Compound, Space group, Case, experimental value, Method, Remark, Result
SrGe₂Sb₂, C2/m, -, -, r2SCAN, -, a 7.391 Å; unit-cell edge length b 4.277 Å; unit cell dimension c 9.399 Å; ρ 5.516 g/cm³; mean distance to the closest neighbouring atom 2.897 Å; average distance d_avg from Sr to the 6 nearest atoms 3.342 Å
rubidium gadolinium copper sulfide RbGd₂CuS₄, Cmcm, "bromine substituting for sulfur (BrS) (next to 2 Cu), substitution level 1/16", -, PBEsol, -, "a 3.967 Å; unit-cell edge length b 13.74 Å; unit cell dimension c 13.68 Å; ⟨d_NN⟩ (dopant site, 2-fold coordination) 2.791 Å; per-atom volume change ΔV/V_0 1.205 %"
ordered Hf₀.₅Zr₀.₅O₂, I4₁md, "antimony substituting for hafnium (SbHf), substitution level 1/4", -, HSE06, -, "a 7.198 Å; unit cell dimension c 10.55 Å; ⟨d_NN⟩ (dopant site, 4-fold coordination) 2.108 Å; per-atom volume change ΔV/V_0 2.565 %"
Ti₄GeN₂, Cmcm, "zirconium substituting for titanium (ZrTi) (14-fold site), substitution level 1/24", -, r2SCAN, -, "a 3.195 Å; unit-cell edge length b 10.21 Å; unit cell dimension c 10.69 Å; ⟨d_NN⟩ (dopant site, 2-fold coordination) 2.185 Å; per-atom volume change ΔV/V_0 1.205 %"
In2SeS, P2/m, "I substituting for S, 1 in 8", -, r²SCAN+D3(BJ), doubtful: a label or description may not fit the structure that was computed, a 4.363 Å; unit-cell edge length b 4.093 Å; unit cell dimension c 11.21 Å
Co-Ni-Zn compound CoNiZn₂, Fm3̄m, -, -, PBEsol, -, a 5.667 Å; ρ 9.065 g/cm³; mean distance to the closest neighbouring atom 2.454 Å; shortest interatomic distance 2.454 Å
Sr-Zn compound Sr₃Zn₁₁, Immm, -, -, PBEsol, -, a 4.431 Å; unit-cell edge length b 9.116 Å; unit cell dimension c 13.28 Å
InAlAsSb, P3m1, "Sn substituting for As (next to 1 Al and 3 In), 1 in 8", -, r2SCAN, -, "a 4.326 Å; unit cell dimension c 14.41 Å; ⟨d_NN⟩ (dopant site, 4-fold coordination) 2.697 Å; per-atom volume change ΔV/V_0 1.350 %"
indium iodide InI₂, Pnna, -, "a = 8.425, b = 10.969, c = 11.162 Å (diffraction, on the paper's own axes), density 4.71 g/cm³ (298 K)", HSE06, -, a 8.590 Å; unit-cell edge length b 11.34 Å; unit cell dimension c 11.57 Å; ρ 4.343 g/cm³; mean distance to the closest neighbouring atom 2.867 Å; shortest interatomic distance 2.736 Å
ordered Sn₀.₈Ge₀.₂S₀.₈Se₀.₂, Cm, "antimony substituting for tin (SbSn) (site 1 of 4), substitution level 1/12", -, PBEsol, -, "a 6.930 Å; unit-cell edge length b 3.952 Å; unit cell dimension c 17.02 Å; ⟨d_NN⟩ (dopant site, 6-fold coordination) 2.853 Å; per-atom volume change ΔV/V_0 -0.824 %"
Sc₃As₂Te, P6₃/mmc, "chlorine substituting for tellurium (ClTe), substitution level 1/8", -, r2SCAN, -, "a 3.944 Å; unit cell dimension c 19.51 Å; ⟨d_NN⟩ (dopant site, 6-fold coordination) 2.999 Å; per-atom volume change ΔV/V_0 -0.586 %"
Ru-Rh-Co-Al compound RuRhCoAl₃, P3m1, -, -, r2SCAN, -, a 4.145 Å; unit cell dimension c 5.084 Å
Ru-Co compound Ru₇Co, P6̄m2, "iron substituting for ruthenium (FeRu) (site 4 of 4), 3.57% Fe doping", -, PBEsol, -, "a 2.672 Å; unit cell dimension c 16.72 Å; ⟨d_NN⟩ (dopant site, 12-fold coordination) 2.603 Å; per-atom volume change ΔV/V_0 -0.605 %"
HfPtNiZn, I-4m2, "Sc substituting for Hf, 1 in 8", -, r2SCAN, -, "a 3.964 Å; unit cell dimension c 7.530 Å; ⟨d_NN⟩ (dopant site, 12-fold coordination) 2.759 Å; per-atom volume change ΔV/V_0 -0.309 %"
Al₃P₂As, Pm, -, -, r2SCAN, -, a 6.788 Å; unit-cell edge length b 3.922 Å; unit cell dimension c 9.601 Å
tetradymite-type Bi₂Te₂Se, -, "bromine substituting for tellurium (BrTe), substitution level 1/14", -, r²SCAN+D3(BJ), -, "a 4.345 Å; unit cell dimension c 30.36 Å; ⟨d_NN⟩ (dopant site, 3-fold coordination) 3.100 Å; per-atom volume change ΔV/V_0 0.335 %"
Ti3VPdSi3, Pm, -, -, r2SCAN, -, a 5.137 Å; unit-cell edge length b 4.288 Å; unit cell dimension c 5.380 Å
MoSiC₂, R3m, -, -, r2SCAN, -, a 3.118 Å; unit cell dimension c 32.87 Å
yttrium scandium zirconium nitride Y₂ScZr₃N₆, C2/m, -, -, r2SCAN, -, a 5.701 Å; unit-cell edge length b 9.876 Å; unit cell dimension c 5.737 Å; ρ 6.325 g/cm³; mean distance to the closest neighbouring atom 2.294 Å; β angle of the conventional unit cell 109.3 degrees
La-Ag-Al compound La₂Ag₂Al₃, C2/m, -, -, r2SCAN, -, a 10.99 Å; unit-cell edge length b 4.611 Å; unit cell dimension c 6.873 Å
SrLa3Al8, Cm, -, -, r2SCAN, -, a 9.987 Å; unit-cell edge length b 5.766 Å; unit cell dimension c 9.986 Å
Y6CoSn2, P31m, -, -, r2SCAN, -, a 8.279 Å; unit cell dimension c 4.125 Å
Ge₃Se₂Te, P3m1, -, -, r²SCAN+rVV10, -, a 4.002 Å; unit cell dimension c 10.56 Å
cadmium chloride CdCl₂, -, two-dimensional structure, -, r2SCAN, -, a 3.850 Å; height difference Δz between the highest and lowest atoms 2.887 Å